{"formula": "Hf15Te16", "sg": "I4mm, No. 107", "xc": "r2SCAN+rVV10", "volume [Å³/atom]": 25.7}
{"formula": "Ac3Au3Sb4", "sg": "I-43d", "xc": "r²SCAN", "volume [Å³/atom]": 28.6}
{"formula": "CaYMgTaO6", "sg": "Pc, No. 7", "xc": "r²SCAN", "volume [Å³/atom]": 11.8}
{"formula": "MgAl2GeN4", "sg": "I-42m, No. 121", "xc": "r²SCAN", "volume [Å³/atom]": 11.0}
{"formula": "Ba7Ca16CdBr48", "sg": "Cm, No. 8", "xc": "r2SCAN0", "volume [Å³/atom]": 36.8}
{"formula": "Ti9N10", "sg": "Cmmm, No. 65", "xc": "r²SCAN", "volume [Å³/atom]": 9.8}
{"formula": "Ba10La2Cu3O6N6", "sg": "Immm, No. 71", "xc": "PBEsol", "volume [Å³/atom]": 20.0}
{"formula": "Na7GdBe8AlO4(AsO4)7", "sg": "C2, No. 5", "xc": "r²SCAN", "volume [Å³/atom]": 12.2}
{"formula": "MgSbF5", "sg": "P21/c", "xc": "r²SCAN", "volume [Å³/atom]": 13.7}
{"formula": "BaZnGe", "sg": "P63/mmc, No. 194", "xc": "r²SCAN", "volume [Å³/atom]": 27.6, "experiment": "volume = 27.68 Å³/atom (diffraction)"}
{"formula": "Cu3Al4AsS6", "sg": "R3, No. 146", "xc": "r²SCAN", "volume [Å³/atom]": 19.0}
{"formula": "Au6Sn5", "sg": "C2/c, No. 15", "xc": "r²SCAN", "volume [Å³/atom]": 22.7}
{"formula": "In3Te2", "sg": "R-3m", "xc": "r2SCAN+rVV10", "volume [Å³/atom]": 30.7}
{"formula": "Hg3SiS2F6", "sg": "P-3m1, No. 164", "xc": "HSE06+D3", "volume [Å³/atom]": 16.8}
{"formula": "HPO3", "sg": "P21, No. 4", "xc": "r2SCAN+U+rVV10", "volume [Å³/atom]": 10.7}
{"formula": "Ir2InGa2", "sg": "Pcca, No. 54", "xc": "r²SCAN", "volume [Å³/atom]": 16.6}
{"formula": "α-AlF3", "xc": "r²SCAN", "volume [Å³/atom]": 10.8, "experiment": "volume = 10.92 Å³/atom (diffraction)"}
{"formula": "CsZr2AlSiTe2", "sg": "I-4m2", "xc": "r2SCAN+rVV10", "volume [Å³/atom]": 25.7}
{"formula": "KNiO", "sg": "Fmmm, No. 69", "xc": "r²SCAN", "volume [Å³/atom]": 19.2}
{"formula": "Cs2Ge2SiO7", "sg": "Pmn21, No. 31", "xc": "r2SCAN+rVV10", "volume [Å³/atom]": 17.0}
{"formula": "PbGe24Si11O72", "sg": "P2, No. 3", "xc": "r²SCAN", "volume [Å³/atom]": 15.2}
{"formula": "Zr2Co2Ga3Al7", "sg": "I4mm, No. 107", "xc": "r²SCAN", "volume [Å³/atom]": 16.0}
{"formula": "NaAlGe", "sg": "R-3m", "xc": "r²SCAN", "volume [Å³/atom]": 21.9, "experiment": "NaAlGe (P4/nmm): volume = 21.46 Å³/atom (diffraction)"}
{"formula": "CuVO4", "sg": "C2/c", "xc": "r2SCAN+U", "volume [Å³/atom]": 12.4}
{"formula": "LaCoGe", "sg": "P213, No. 198", "xc": "r²SCAN", "volume [Å³/atom]": 20.6, "experiment": "LaCoGe (P4/nmm): volume = 20.60 Å³/atom (diffraction)"}
{"formula": "Ir6Zn", "sg": "I4/mmm, No. 139", "xc": "r²SCAN", "volume [Å³/atom]": 14.1}
{"formula": "LiBiF6", "sg": "R-3, No. 148", "xc": "HSE06+D3", "volume [Å³/atom]": 13.2, "experiment": "volume = 13.55 Å³/atom (diffraction)"}
{"formula": "KVF6", "sg": "R-3, No. 148", "xc": "r²SCAN", "volume [Å³/atom]": 13.9}
{"formula": "In6Ga17IrO36", "sg": "P1, No. 1", "xc": "HSE06", "volume [Å³/atom]": 11.4}
{"formula": "CNS2F5", "sg": "P-1", "xc": "r2SCAN+rVV10", "volume [Å³/atom]": 14.4, "experiment": "volume = 15.72 Å³/atom (diffraction)"}
{"formula": "Hg32Be7TcSe40", "sg": "P-4, No. 81", "xc": "r2SCAN+rVV10", "volume [Å³/atom]": 26.3}
{"formula": "Ca2DyTaO6", "sg": "R3, No. 146", "xc": "r²SCAN", "volume [Å³/atom]": 13.7}